## cubic perovskite BaZrO3, at 8 GPa, started as R3m
HSE06@PBE results
theoretical lowest direct bandgap: 5.332 eV
lab value: BaZrO3 (cubic perovskite, Pm-3m) at ambient pressure: smallest direct gap 4.89 eV (UV-visible transmittance)